DFT results

HISS run on PdAu3Zn4 [P4/mmm, #123] finished: average volume per atom = 15 Å3/atom
DFT-PBEsol run on wurtzite cadmium selenide [P6_3mc, #186], -1% biaxial strain in the (10-10) plane finished: average volume per atom = 28 Å3/atom; vs experimental value: unstrained CdSe (P63mc): volume 28.05 Å³/atom (diffraction)